| Compound | Symmetry | System | Theory | Calculated E_gap [eV] | observed |
|---|---|---|---|---|---|
| α-GeSe | Pnma | +1.5% uniaxial strain along [010] | DFT-HSE06 | 1.44 | unstrained GeSe (orthorhombic, Pnma): band gap = 1.14 eV (single crystal) |
| C6Cl6 | P21/c | - | DD-RSH-CAM | 6.50 | - |
| CrUBa₂O₆ | P4/mmm, tetragonal | P4/mmm configuration, 33% heteroatomic pairs | M06-SX | 3.47 | - |
| B4Al2PSb5 | P3m1 | - | DFT-HSE06 | 0.00 | - |
| FeRh4AuGa2 | P4/mmm | on the lattice of FeRh4CuGa2 | DFT-PBEsol | 0.00 | - |
| ReFe2Si3 | Cmmm | on the lattice of MnFe2Si3 | DFT (LDA) | 0.00 | - |
| InGa3P2Sb2 | Cmm2 | -3% uniaxial strain along [100] | N12 | 0.00 | - |
| V₃HfO₆ | R-3, rhombohedral | -0.8% biaxial strain parallel to (0001) | PBEsol+DMFT | 0.57 | - |